Relaxed structures from a DFT study of W on Ti's site in SrTiO3 (Pm-3m)

They can include metastable forms and reference structures, such as a clean host or a free molecule. Learned potentials proposed many of the starting structures, and made any amorphous part.

A periodic cell (O36Sr12Ti11W, charge +2), relaxed in r2SCAN with forces of up to 0.29 eV/Å left:
60
Lattice="3.9067 7.8133 3.9067 3.9067 3.9067 -7.8133 -3.9067 7.8133 -3.9067" pbc="T T T"
O 1.953 7.823 -9.765
Ti 1.965 9.721 -9.754
O 0.011 9.783 -9.768
W 1.952 13.674 -9.766
O 1.952 13.674 -7.862
O 1.959 5.856 -7.815
Sr -0.001 7.811 -7.805
Sr 3.878 7.835 -7.841
O 1.952 9.783 -7.819
Sr -0.032 11.696 -7.779
Sr 3.931 11.694 -7.786
Sr 3.934 15.645 -7.782
O 1.968 3.906 -5.87
Ti 1.893 5.853 -5.867
O 3.955 5.855 -5.868
O 1.966 7.806 -5.866
Ti -1.963 9.76 -5.919
Ti 1.946 9.765 -5.854
O 3.912 9.753 -5.858
O 1.955 11.726 -5.874
O 0.009 13.68 -5.87
O 3.907 13.674 -5.874
Ti 5.858 13.672 -5.859
O 1.962 15.626 -5.878
O -1.962 7.813 -5.842
O -0.01 9.76 -5.85
Ti 1.959 13.677 -5.8
Sr 0.01 3.905 -3.904
O -1.958 5.873 -3.897
O 1.968 5.855 -3.917
Sr 0.034 7.787 -3.934
Sr 3.87 7.834 -3.881
O -1.951 9.766 -3.858
O 1.939 9.771 -3.898
O 5.862 9.752 -3.918
Sr 0.029 11.744 -3.942
Sr 3.896 11.72 -3.909
O 1.954 13.68 -3.907
O 1.952 17.571 -3.907
O -0.005 5.873 -1.957
Ti 1.957 5.858 -1.961
O -1.95 7.863 -1.953
O 3.907 9.769 -1.957
Ti 5.892 9.766 -1.986
O -1.957 11.675 -1.956
O -0.011 13.657 -1.952
O -0.002 1.952 -1.941
O 1.951 3.898 -1.94
O 1.94 7.82 -1.948
O -0.049 9.771 -1.948
Ti 2.011 9.771 -1.946
O 1.939 11.719 -1.944
Ti 1.919 13.673 -1.921
O 3.906 13.668 -1.95
O 1.952 5.844 0.004
Sr 3.905 7.812 -0.005
O 1.947 9.77 0
Ti 1.94 5.906 1.94
O 1.952 7.806 1.95
Sr 3.875 7.792 3.875

A periodic cell (O36Sr12Ti11W), relaxed in r2SCAN with forces of up to 0.16 eV/Å left:
60
Lattice="3.9067 7.8133 3.9067 3.9067 3.9067 -7.8133 -3.9067 7.8133 -3.9067" pbc="T T T"
W 1.942 13.673 -9.765
O -0.003 9.868 -9.659
Sr 3.863 7.84 -7.842
O 2.046 9.779 -7.802
Sr -0.043 11.698 -7.781
Sr 3.921 11.694 -7.788
O 1.802 13.659 -7.821
Sr 3.922 15.647 -7.784
O 3.946 5.757 -5.962
O -0.017 9.668 -5.956
O 3.892 13.585 -5.969
Ti 1.885 5.854 -5.862
O 2.056 7.803 -5.876
O 5.751 7.804 -5.85
Ti -1.975 9.759 -5.887
Ti 1.932 9.769 -5.873
Ti 5.834 9.777 -5.863
Ti 5.846 13.674 -5.865
O 2.052 15.636 -5.875
O -0.008 5.941 -5.757
O 1.856 11.718 -5.838
Ti 1.944 13.676 -5.839
O 5.757 15.626 -5.84
O 3.899 9.849 -5.741
O 2.052 5.885 -3.915
Sr 0.016 7.793 -3.932
Sr 3.864 7.824 -3.891
O 1.807 9.742 -3.895
O -1.835 9.781 -3.892
O 5.953 9.794 -3.897
Sr 0.019 11.744 -3.942
Sr 3.886 11.723 -3.911
Sr 7.772 11.697 -3.945
O 2.036 13.687 -3.909
O 5.75 13.652 -3.9
Sr 3.89 15.625 -3.912
O -0.014 5.77 -2.055
O 3.891 9.683 -2.059
O 2.041 3.909 -1.982
Ti -1.957 5.85 -1.956
O -1.853 7.823 -1.976
Ti 1.997 9.767 -1.957
Ti 5.876 9.76 -1.972
O 2.022 11.713 -1.979
O -0.02 13.572 -2.045
Ti 1.944 5.854 -1.945
O 3.899 5.957 -1.851
O 1.839 7.824 -1.944
O 5.779 11.73 -1.934
Ti 1.912 13.674 -1.94
O 1.842 15.618 -1.945
O -0.007 2.042 -1.826
O -0.061 9.863 -1.832
O 1.829 5.849 -0.01
Sr 3.897 7.812 0.001
O 2.039 9.789 -0.005
O 5.732 9.757 0.002
Sr 3.9 11.714 -0.001
O 1.833 13.649 -0.007
O 2.037 7.815 1.926

A periodic cell (O36Sr12Ti11W, atomic moments summing to 1.8 μB), relaxed in r2SCAN with forces of up to 0.12 eV/Å left:
60
Lattice="3.9067 7.8133 3.9067 3.9067 3.9067 -7.8133 -3.9067 7.8133 -3.9067" pbc="T T T"
W 1.951 13.673 -9.768
O 1.955 5.858 -7.811
Sr -0.003 7.812 -7.809
O 1.954 9.761 -7.806
Sr -0.027 11.701 -7.786
O 1.954 13.675 -7.832
O 0.002 5.864 -5.854
Ti 1.918 5.855 -5.864
O 3.916 5.852 -5.869
O -1.952 7.813 -5.859
O 1.95 7.812 -5.858
O 5.856 7.819 -5.861
Ti -1.959 9.761 -5.896
O -0.01 9.765 -5.853
Ti 1.956 9.768 -5.863
O 3.896 9.777 -5.856
Ti 5.853 9.771 -5.866
O 1.944 11.722 -5.859
O 0.007 13.674 -5.87
O 3.9 13.672 -5.873
O 1.95 15.626 -5.863
O 5.859 15.622 -5.857
O 3.9 17.574 -5.86
Ti 1.958 13.676 -5.824
O 1.951 1.954 -3.903
O 1.966 5.862 -3.914
Sr 0.028 7.795 -3.933
Sr 3.876 7.832 -3.883
O -1.953 9.765 -3.887
O 1.937 9.764 -3.898
O 5.867 9.771 -3.905
Sr 0.026 11.739 -3.938
Sr 3.9 11.719 -3.906
Sr 7.784 11.705 -3.934
O 1.953 13.672 -3.908
O 1.961 3.903 -1.957
O 0.008 5.848 -1.957
Ti -1.949 5.854 -1.95
Ti 1.949 5.858 -1.95
O -1.947 7.807 -1.95
O 1.953 7.814 -1.957
Ti 1.987 9.77 -1.951
O 3.902 9.762 -1.96
Ti 5.881 9.764 -1.974
O 1.957 11.722 -1.956
O 5.854 11.717 -1.951
O 0.004 13.678 -1.952
O 0.004 1.953 -1.94
O -0.013 9.774 -1.941
Ti 1.93 13.674 -1.934
Sr -0.028 3.925 -0.027
O 1.951 5.863 -0.007
Sr 0.032 7.791 0.026
Sr 3.907 7.812 -0.008
O 1.949 9.768 -0.003
Sr 0.033 11.736 0.028
Sr 3.91 11.718 -0.004
O 1.946 13.668 -0.002
O 1.955 7.817 1.953
Ti 1.953 9.766 1.952

A periodic cell (O78Sr26Ti25W, charge +2), relaxed in r2SCAN with forces of up to 0.12 eV/Å left:
130
Lattice="11.72 3.9067 0 0 11.72 -3.9067 3.9067 0 11.72" pbc="T T T"
O 5.857 7.824 -1.954
Ti 1.962 9.696 -1.952
O 3.896 9.786 -1.952
Ti 5.863 9.775 -1.954
O 7.81 9.783 -1.958
Ti 9.764 9.77 -1.961
O 5.841 11.735 -1.953
O 9.77 11.728 -1.961
O 1.954 11.762 -1.951
O 7.806 13.683 -1.956
Ti 9.795 13.675 -1.956
O 11.726 13.691 -1.954
O 1.955 7.817 -1.943
O 1.952 1.953 0.042
O 5.839 1.958 0.008
Sr 3.939 3.935 -0.034
Sr 7.808 3.905 -0.017
O 1.955 5.843 0.008
O 5.861 5.861 0.003
O 9.783 5.859 0.008
Sr 3.922 7.82 0
Sr 7.8 7.826 -0.005
Sr 11.684 7.848 -0.032
O 1.95 9.783 -0.008
O 5.861 9.769 0.003
O 9.767 9.765 -0.003
Sr 3.942 11.681 0.03
Sr 7.827 11.707 0.005
Sr 11.702 11.717 -0.001
O 9.763 13.673 -0.004
Ti 5.926 1.954 1.941
O 9.781 3.914 1.949
O 1.949 7.808 1.943
O 11.73 9.745 1.95
O 7.805 13.668 1.949
W 1.953 1.952 1.952
O 3.863 1.954 1.955
O 1.949 3.863 1.952
O 5.842 3.9 1.957
O 3.898 5.842 1.952
Ti 1.941 5.927 1.953
Ti 5.826 5.858 1.955
O 7.817 5.85 1.955
Ti 9.696 5.856 1.965
O 11.761 5.858 1.954
O 5.854 7.806 1.96
O 9.784 7.797 1.952
Ti 1.948 9.796 1.952
O 3.903 9.764 1.956
Ti 5.863 9.761 1.961
O 7.817 9.75 1.957
Ti 9.765 9.758 1.955
O 5.86 11.717 1.956
O 9.77 11.711 1.955
Ti 9.76 13.668 1.957
O 11.716 13.67 1.952
O 1.952 1.952 3.863
O 5.844 1.953 3.898
Sr 3.935 3.942 3.939
Sr 7.816 3.908 3.923
Sr 11.683 3.874 3.941
O 1.956 5.844 3.892
O 5.861 5.859 3.909
O 9.787 5.856 3.898
Sr 3.91 7.826 3.918
Sr 7.805 7.819 3.921
Sr 11.686 7.848 3.944
O 5.861 9.77 3.916
O 9.769 9.762 3.906
Sr 3.907 11.704 3.907
Sr 7.821 11.706 3.897
Sr 11.706 11.728 3.916
O 9.754 13.673 3.909
O 13.667 13.678 3.898
O 1.951 0.007 5.841
O 3.899 1.949 5.839
Ti 5.857 1.947 5.827
O 11.734 5.858 5.844
O 13.678 7.803 5.839
O 13.672 11.718 5.846
O 5.858 3.903 5.861
O 9.769 3.904 5.86
O 3.91 5.859 5.858
Ti 5.868 5.863 5.863
O 7.822 5.86 5.855
Ti 9.773 5.861 5.863
Ti 13.674 5.869 5.93
O 5.861 7.817 5.873
O 9.771 7.812 5.859
O 3.902 9.769 5.861
Ti 5.86 9.764 5.867
O 7.812 9.769 5.865
Ti 9.767 9.765 5.859
O 11.721 9.765 5.857
Ti 13.674 9.768 5.853
O 5.857 11.73 5.879
O 9.76 11.721 5.86
Ti 9.756 13.675 5.858
O 11.71 13.676 5.862
Ti 13.664 13.672 5.855
O 5.85 1.951 7.818
Sr 3.907 3.921 7.811
Sr 7.823 3.913 7.798
Sr 11.708 3.903 7.828
O 5.865 5.855 7.821
O 9.778 5.862 7.811
O 13.684 5.862 7.808
Sr 3.902 7.802 7.802
Sr 7.826 7.804 7.805
Sr 11.714 7.825 7.822
O 5.858 9.782 7.828
O 9.764 9.772 7.814
O 13.673 9.763 7.804
Sr 7.846 11.687 7.779
Sr 11.728 11.716 7.797
O 13.671 13.676 7.81
Sr 15.598 15.589 7.781
Ti 5.859 1.942 9.696
O 3.915 1.955 9.786
O 7.799 1.957 9.78
O 5.86 3.899 9.784
O 9.763 3.911 9.768
O 13.675 3.911 9.763
Ti 5.863 5.828 9.768
O 3.909 5.863 9.764
O 7.816 5.864 9.77
Ti 9.773 5.868 9.765
O 11.729 5.865 9.773
Ti 13.678 5.863 9.799
O 13.674 7.816 9.764

A periodic cell (O36Sr12Ti11W, net moment 2 μB), relaxed in HSE06 with forces of up to 0.12 eV/Å left:
60
Lattice="3.9067 7.8133 3.9067 3.9067 3.9067 -7.8133 -3.9067 7.8133 -3.9067" pbc="T T T"
W 1.952 13.673 -9.767
O 1.953 5.858 -7.81
Sr 0.001 7.81 -7.81
O 1.953 9.754 -7.802
Sr -0.03 11.7 -7.783
O 1.95 13.675 -7.813
O 0.005 5.868 -5.855
Ti 1.925 5.857 -5.86
O 3.899 5.851 -5.869
O 1.952 7.815 -5.853
O 5.856 7.859 -5.861
Ti -1.954 9.763 -5.892
O -0.009 9.768 -5.853
Ti 1.957 9.767 -5.866
O 3.896 9.781 -5.857
O 1.942 11.717 -5.855
O 0.006 13.671 -5.867
O 3.9 13.672 -5.876
O 1.945 15.631 -5.855
O 5.855 15.616 -5.86
O 3.895 17.569 -5.858
Ti 1.952 13.675 -5.829
O 1.949 1.956 -3.899
O 1.965 5.864 -3.913
Sr 0.032 7.793 -3.937
Sr 3.874 7.832 -3.877
O -1.951 9.764 -3.906
O 1.941 9.761 -3.9
O 5.864 9.779 -3.898
Sr 0.029 11.739 -3.938
Sr 3.905 11.721 -3.904
O 1.956 13.669 -3.914
O 1.964 3.908 -1.958
O 0.009 5.844 -1.957
O -1.952 7.767 -1.954
O 1.954 7.81 -1.961
Ti 1.979 9.768 -1.955
O 3.898 9.758 -1.958
Ti 5.878 9.765 -1.975
O 1.964 11.725 -1.963
O 0.01 13.682 -1.956
O 1.961 15.622 -1.958
O 0.005 1.954 -1.938
Ti -1.949 5.873 -1.949
Ti 1.948 5.858 -1.949
O 0.005 9.774 -1.944
O 5.849 11.713 -1.943
Ti 1.932 13.674 -1.933
Sr -0.033 3.924 -0.033
O 1.952 5.871 -0.01
Sr 0.032 7.794 0.03
Sr 3.905 7.815 -0.003
O 1.952 9.768 -0.003
Sr 0.033 11.734 0.03
Sr 3.909 11.717 -0.004
O 1.948 13.66 -0.008
Ti 1.948 5.846 1.948
O 1.955 7.822 1.952
Ti 1.953 9.766 1.953
Sr 3.872 7.798 3.873

A periodic cell (O36Sr12Ti11W, charge +1, net moment 1 μB), relaxed in HSE06 with forces of up to 0.22 eV/Å left:
60
Lattice="3.9067 7.8133 3.9067 3.9067 3.9067 -7.8133 -3.9067 7.8133 -3.9067" pbc="T T T"
O 1.952 7.815 -9.767
O 0.006 9.772 -9.767
O 1.97 5.858 -7.808
O 1.961 9.755 -7.806
Sr -0.027 11.696 -7.777
Sr 3.932 11.694 -7.782
O 1.949 13.677 -7.801
Sr 3.934 15.642 -7.779
Ti 1.874 5.854 -5.863
O 3.969 5.858 -5.862
O 1.973 7.798 -5.854
O 5.857 7.828 -5.859
Ti -1.96 9.762 -5.898
O -0.002 9.756 -5.86
Ti 1.945 9.765 -5.862
O 3.911 9.764 -5.853
Ti 5.841 9.783 -5.87
O 1.95 11.711 -5.855
O 3.909 13.671 -5.863
Ti 5.858 13.672 -5.86
O 1.975 3.916 -5.847
Ti 1.957 13.677 -5.822
O 1.959 15.642 -5.85
O 1.951 1.962 -3.897
Sr 0.007 3.904 -3.901
O 1.97 5.871 -3.917
Sr 0.027 7.796 -3.935
Sr 3.876 7.833 -3.877
O -1.95 9.762 -3.921
O 1.935 9.756 -3.897
O 5.864 9.778 -3.893
Sr 0.024 11.74 -3.943
Sr 3.897 11.721 -3.913
O 1.953 13.663 -3.917
Sr 3.899 15.627 -3.906
O -0.003 1.954 -1.951
O 1.956 3.916 -1.96
O -0.006 5.862 -1.961
Ti 1.959 5.86 -1.95
O 3.908 5.869 -1.955
O -1.952 7.797 -1.952
O 1.933 7.828 -1.961
W -1.954 9.766 -1.955
Ti 2.03 9.771 -1.951
O 3.902 9.773 -1.953
Ti 5.901 9.766 -1.979
O 1.931 11.71 -1.968
O -0.008 13.667 -1.954
O 3.911 13.667 -1.954
O 1.947 15.611 -1.965
Ti -1.937 5.842 -1.944
O -0.064 9.769 -1.95
Ti 1.91 13.672 -1.928
Sr -0.026 3.93 -0.032
O 1.945 5.87 -0.008
Sr 3.911 7.811 -0.003
O 1.936 9.768 -0.006
O 1.949 13.661 -0.015
O 1.955 7.81 1.953
Sr 3.879 7.797 3.873

A periodic cell (O36Sr12Ti11W, net moment 2 μB), relaxed in DD-RSH-CAM with forces of up to 0.16 eV/Å left:
60
Lattice="3.9067 7.8133 3.9067 3.9067 3.9067 -7.8133 -3.9067 7.8133 -3.9067" pbc="T T T"
O 1.955 5.859 -7.81
Sr 0.002 7.81 -7.811
O 1.954 9.748 -7.803
Sr -0.024 11.7 -7.788
O 1.949 13.674 -7.8
O 0.006 5.867 -5.856
Ti 1.927 5.856 -5.859
O 3.891 5.852 -5.867
O 5.857 7.882 -5.861
Ti -1.953 9.763 -5.887
O -0.006 9.769 -5.856
Ti 1.957 9.766 -5.866
O 3.896 9.787 -5.856
O 1.94 11.717 -5.853
O 0.004 13.67 -5.862
O 3.901 13.671 -5.872
O 1.942 15.632 -5.852
O 5.855 15.615 -5.861
O 3.894 17.563 -5.857
O 1.953 7.815 -5.849
Ti 1.952 13.675 -5.835
O 1.949 1.957 -3.898
O 1.962 5.866 -3.911
Sr 0.025 7.794 -3.934
Sr 3.883 7.831 -3.881
O -1.952 9.764 -3.92
O 1.945 9.76 -3.902
O 5.862 9.785 -3.896
Sr 0.024 11.738 -3.933
Sr 3.908 11.722 -3.904
O 1.957 13.668 -3.916
O 1.966 3.909 -1.958
O 0.008 5.839 -1.957
O -1.954 7.744 -1.956
O 1.954 7.81 -1.964
W -1.955 9.767 -1.953
Ti 1.976 9.769 -1.955
O 3.897 9.758 -1.956
Ti 5.875 9.765 -1.97
O 1.963 11.725 -1.967
O 0.011 13.689 -1.957
O 1.964 15.621 -1.96
O 0.004 1.955 -1.942
Ti -1.949 5.87 -1.95
Ti 1.948 5.858 -1.95
O 0.012 9.773 -1.948
O 5.85 11.714 -1.939
Ti 1.936 13.674 -1.938
Sr -0.028 3.925 -0.028
O 1.951 5.878 -0.01
Sr 0.025 7.794 0.024
Sr 3.906 7.816 -0.002
O 1.951 9.767 -0.003
Sr 0.025 11.734 0.024
Sr 3.907 11.717 -0.003
O 1.949 13.653 -0.01
Ti 1.949 5.849 1.95
O 1.955 7.823 1.952
Ti 1.954 9.766 1.953
Sr 3.877 7.797 3.878

A periodic cell (O36Sr12Ti11W, charge +1, net moment 1 μB), relaxed in DD-RSH-CAM with forces of up to 0.16 eV/Å left:
60
Lattice="3.9067 7.8133 3.9067 3.9067 3.9067 -7.8133 -3.9067 7.8133 -3.9067" pbc="T T T"
O 0.003 9.764 -9.767
O 1.969 5.856 -7.807
O 1.964 9.752 -7.809
Sr -0.021 11.697 -7.777
Sr 3.927 11.698 -7.782
O 1.954 13.678 -7.791
Sr 3.929 15.643 -7.78
Ti 1.876 5.856 -5.861
O 3.974 5.856 -5.866
O 1.97 7.799 -5.857
O 5.858 7.835 -5.86
Ti -1.959 9.763 -5.889
O 0.001 9.753 -5.866
Ti 1.945 9.764 -5.86
O 3.91 9.772 -5.852
Ti 5.843 9.778 -5.869
O 1.947 11.71 -5.852
O 3.91 13.675 -5.851
Ti 5.859 13.672 -5.86
O 1.972 3.917 -5.85
Ti 1.956 13.674 -5.832
O 1.956 15.641 -5.845
O 1.952 1.962 -3.9
Sr 0.01 3.904 -3.892
O 1.97 5.869 -3.917
Sr 0.023 7.795 -3.931
Sr 3.882 7.829 -3.883
O -1.954 9.761 -3.93
O 1.936 9.756 -3.897
O 5.862 9.782 -3.893
Sr 0.019 11.742 -3.943
Sr 3.895 11.721 -3.921
O 1.954 13.664 -3.915
Sr 3.899 15.629 -3.907
O -1.955 3.909 -1.955
O 1.959 3.916 -1.961
O -0.004 5.854 -1.963
Ti 1.959 5.86 -1.954
O -1.952 7.791 -1.955
O 1.936 7.827 -1.957
W -1.954 9.766 -1.953
Ti 2.028 9.769 -1.952
O 3.898 9.776 -1.953
Ti 5.9 9.766 -1.973
O 1.934 11.709 -1.965
O -0.004 13.675 -1.954
O 3.914 13.663 -1.955
O 1.95 15.612 -1.968
Ti -1.939 5.847 -1.944
O 3.905 5.873 -1.948
O -0.067 9.769 -1.949
Ti 1.911 13.672 -1.934
Sr -0.024 3.927 -0.032
O 1.942 5.874 -0.005
Sr 3.912 7.809 0.001
O 1.937 9.77 -0.007
O 1.95 13.657 -0.014
O 3.903 9.765 1.944
O 1.954 7.811 1.954
Sr 3.882 7.795 3.873

A periodic cell (O36Sr12Ti11W), relaxed in DD-RSH-CAM with forces of up to 0.11 eV/Å left:
60
Lattice="3.9067 7.8133 3.9067 3.9067 3.9067 -7.8133 -3.9067 7.8133 -3.9067" pbc="T T T"
W 1.94 13.674 -9.765
O -0.006 9.812 -9.714
Sr 3.857 7.83 -7.847
O 2.015 9.755 -7.792
Sr -0.049 11.693 -7.788
Sr 3.931 11.702 -7.783
O 1.864 13.667 -7.752
Sr 3.93 15.642 -7.776
O 3.967 5.802 -5.928
Ti 1.858 5.857 -5.854
O 2.017 7.795 -5.863
O -0.007 9.699 -5.931
Ti 5.823 9.747 -5.857
Ti -1.965 9.764 -5.851
Ti 1.931 9.771 -5.882
O 3.891 13.624 -5.91
Ti 1.937 13.671 -5.872
Ti 5.846 13.673 -5.864
O 1.913 3.926 -5.833
O 0.002 5.898 -5.801
O 5.785 7.87 -5.848
O 3.892 9.831 -5.788
O 1.876 11.7 -5.829
O 5.797 15.609 -5.847
O 1.996 15.652 -5.844
O -1.887 9.771 -3.967
Sr -0.005 3.893 -3.887
O 2.025 5.888 -3.922
Sr 0.016 7.801 -3.926
Sr 3.865 7.819 -3.892
O 1.859 9.737 -3.888
O 5.907 9.804 -3.878
Sr 0.022 11.746 -3.935
Sr 3.884 11.731 -3.93
Sr 7.765 11.701 -3.947
O 2.001 13.665 -3.9
O 5.809 13.659 -3.893
Sr 3.88 15.626 -3.921
O 2.006 3.927 -1.981
O -0.008 5.795 -2.024
Ti -1.942 5.88 -1.962
O -1.903 7.757 -1.968
O 3.881 9.727 -2.012
Ti 2.024 9.767 -1.964
Ti 5.894 9.758 -1.959
O 1.968 11.7 -1.978
O -0.018 13.628 -2.006
Ti 1.895 13.677 -1.952
O 1.886 15.601 -1.968
O -0.009 2.002 -1.901
Ti 1.95 5.853 -1.938
O 3.891 5.928 -1.878
O 1.864 7.834 -1.949
O -0.085 9.823 -1.889
O 1.868 5.873 -0.02
Sr 3.907 7.814 0.012
O 1.98 9.78 -0.01
O 5.792 9.776 -0.005
O 1.881 13.634 -0.027
O 1.992 7.83 1.944

A periodic cell (O36Sr12Ti11W, net moment 2 μB), relaxed in DD-RSH-CAM with forces of up to 0.12 eV/Å left:
60
Lattice="3.9067 7.8133 3.9067 3.9067 3.9067 -7.8133 -3.9067 7.8133 -3.9067" pbc="T T T"
W 1.941 13.673 -9.767
O -0.027 9.787 -9.721
Sr 3.858 7.827 -7.837
O 1.992 9.76 -7.801
Sr -0.041 11.7 -7.794
O 1.883 13.663 -7.793
Sr 3.927 15.641 -7.788
O 3.874 5.805 -5.922
Ti 1.908 5.854 -5.856
O 1.981 7.819 -5.858
O -0.015 9.725 -5.911
Ti -1.97 9.765 -5.88
Ti 1.937 9.767 -5.872
Ti 5.831 9.751 -5.859
O 3.886 13.632 -5.914
Ti 5.846 13.673 -5.863
O 1.974 15.63 -5.863
O -0.002 5.908 -5.809
O 5.8 7.884 -5.848
O 3.888 9.837 -5.81
O 1.886 11.719 -5.842
Ti 1.942 13.671 -5.843
O 5.802 15.609 -5.847
O 2 5.875 -3.911
Sr 0.015 7.796 -3.93
Sr 3.866 7.828 -3.886
O -1.907 9.776 -3.927
O 1.883 9.752 -3.9
O 5.896 9.796 -3.897
Sr 0.014 11.737 -3.93
Sr 3.893 11.721 -3.906
Sr 7.767 11.704 -3.935
O 1.992 13.678 -3.91
O 5.8 13.662 -3.901
Sr 3.894 15.623 -3.908
O 1.997 3.908 -1.969
O -0.006 5.789 -2.002
Ti -1.95 5.874 -1.959
O -1.918 7.742 -1.965
O 1.902 7.808 -1.954
O 3.884 9.718 -2.003
Ti 1.973 9.769 -1.963
Ti 5.872 9.76 -1.96
O 1.997 11.726 -1.974
O 0.004 13.652 -1.998
Ti 1.915 13.676 -1.951
O -0.003 1.994 -1.898
Ti 1.942 5.856 -1.947
O 3.899 5.901 -1.901
O 0.008 9.821 -1.889
O 5.792 11.714 -1.931
O 1.908 15.623 -1.949
O 1.891 5.866 -0.011
Sr 0.023 7.798 0.02
Sr 3.893 7.814 -0.003
O 1.99 9.778 -0.002
O 5.798 9.762 0.005
Sr 3.895 11.717 -0.005
O 1.893 13.643 -0.008
O 1.987 7.83 1.942

A periodic cell (O36Sr12Ti11W, charge +2), relaxed in HSE06 with forces of up to 0.12 eV/Å left:
60
Lattice="3.9067 7.8133 3.9067 3.9067 3.9067 -7.8133 -3.9067 7.8133 -3.9067" pbc="T T T"
O 1.953 7.821 -9.765
Ti 1.965 9.708 -9.752
O 0.006 9.777 -9.769
W 1.952 13.672 -9.767
O 1.953 13.673 -7.859
Sr -0.003 7.811 -7.804
O 1.953 9.778 -7.821
Sr -0.028 11.698 -7.779
Sr 3.93 11.696 -7.788
Sr 3.933 15.641 -7.785
O 1.964 3.906 -5.867
O 0.001 5.856 -5.856
Ti 1.879 5.853 -5.865
O 3.951 5.858 -5.866
O 1.962 7.806 -5.865
Ti -1.961 9.76 -5.934
O -0.007 9.761 -5.855
Ti 1.946 9.766 -5.853
O 3.914 9.757 -5.857
O 1.955 11.727 -5.867
O 0.007 13.678 -5.865
O 3.908 13.674 -5.868
Ti 5.858 13.671 -5.86
O 1.961 15.627 -5.874
O -1.961 7.813 -5.846
Ti 1.958 13.678 -5.786
Sr 0.009 3.905 -3.907
O -1.96 5.869 -3.9
O 1.963 5.856 -3.914
Sr 0.033 7.791 -3.934
Sr 3.872 7.833 -3.88
O -1.953 9.766 -3.863
O 1.943 9.77 -3.9
O 5.865 9.757 -3.914
Sr 0.026 11.741 -3.941
Sr 3.895 11.72 -3.906
O 1.953 13.679 -3.909
O 5.863 13.669 -3.908
O 1.952 17.574 -3.906
O -0.008 5.869 -1.958
Ti 1.958 5.86 -1.96
O -1.95 7.856 -1.954
O -0.046 9.768 -1.95
O 3.904 9.77 -1.957
Ti 5.895 9.766 -1.99
O -1.956 11.675 -1.955
O -0.007 13.662 -1.953
O -0.001 1.952 -1.946
O 1.951 3.9 -1.947
O 1.944 7.821 -1.949
Ti 2.024 9.772 -1.947
O 1.942 11.72 -1.947
Ti 1.915 13.673 -1.916
Sr -0.026 3.929 -0.025
O 1.953 5.848 0.007
Sr 3.907 7.814 -0.009
O 1.95 9.77 0
Ti 1.938 5.914 1.939
O 1.953 7.804 1.951
Sr 3.877 7.797 3.878

A periodic cell (O36Sr12Ti11W, atomic moments summing to 1.9 μB), relaxed in HSE06:
60
Lattice="3.9067 7.8133 3.9067 3.9067 3.9067 -7.8133 -3.9067 7.8133 -3.9067" pbc="T T T"
W 1.952 13.673 -9.767
O 1.955 5.858 -7.809
Sr 0.001 7.81 -7.811
O 1.953 9.753 -7.803
Sr -0.028 11.701 -7.785
O 1.95 13.675 -7.811
O 0.005 5.867 -5.856
Ti 1.925 5.857 -5.86
O 3.899 5.852 -5.868
O 1.953 7.815 -5.852
O 5.856 7.86 -5.861
Ti -1.954 9.763 -5.89
O -0.008 9.768 -5.852
Ti 1.957 9.767 -5.866
O 3.896 9.782 -5.857
O 1.942 11.717 -5.856
O 0.006 13.671 -5.868
O 3.9 13.672 -5.875
O 1.944 15.631 -5.855
O 5.856 15.616 -5.86
O 3.896 17.569 -5.858
Ti 1.952 13.675 -5.831
O 1.949 1.956 -3.899
O 1.966 5.864 -3.913
Sr 0.029 7.794 -3.936
Sr 3.878 7.831 -3.879
O -1.952 9.764 -3.909
O 1.94 9.762 -3.9
O 5.863 9.779 -3.898
Sr 0.027 11.738 -3.936
Sr 3.906 11.721 -3.904
O 1.957 13.669 -3.914
O 1.964 3.908 -1.958
O 0.009 5.843 -1.957
O -1.952 7.766 -1.954
O 1.953 7.811 -1.961
Ti 1.978 9.768 -1.955
O 3.898 9.758 -1.957
Ti 5.878 9.765 -1.973
O 1.963 11.725 -1.964
O 0.009 13.683 -1.956
O 1.961 15.621 -1.958
O 0.004 1.954 -1.939
Ti -1.949 5.872 -1.949
Ti 1.948 5.858 -1.949
O 0.004 9.774 -1.945
O 5.849 11.714 -1.942
Ti 1.933 13.674 -1.935
Sr -0.03 3.923 -0.031
O 1.952 5.872 -0.01
Sr 0.029 7.795 0.027
Sr 3.906 7.815 -0.003
O 1.95 9.768 -0.004
Sr 0.03 11.734 0.028
Sr 3.908 11.717 -0.003
O 1.949 13.659 -0.008
Ti 1.948 5.847 1.948
O 1.955 7.822 1.952
Ti 1.953 9.766 1.953
Sr 3.875 7.799 3.875
